First-principles data

hexagonal FeMn3N3 in P63/mmc, no. 194
functional: DFT-r2SCAN
atomic volume: 11.6 Å³/atom

monoclinic Li3Mn2NpS6 in C2/m, no. 12
functional: DFT-r2SCAN
atomic volume: 18.1 Å³/atom

orthorhombic GaPtRhZn in Pmmm, no. 47
functional: DFT-r2SCAN
atomic volume: 13.9 Å³/atom

tetragonal BaGaGe2Pd in I-4m2, no. 119
functional: DFT-r2SCAN
atomic volume: 21.7 Å³/atom

hexagonal N3Sc4Sn in P63/mmc, no. 194
functional: DFT-r2SCAN
atomic volume: 14.1 Å³/atom

orthorhombic Cl2O3TeZn2 in Pccn, no. 56
functional: r²SCAN+rVV10
atomic volume: 18.9 Å³/atom
lab value: volume 19.34 Å³/atom (123 K, diffraction)

monoclinic nickel(III) phosphate in P21/c, no. 14
functional: r²SCAN+U
atomic volume: 15.3 Å³/atom

LiBa2AgO4 in P4/mmm
functional: DFT-r2SCAN
atomic volume: 16.0 Å³/atom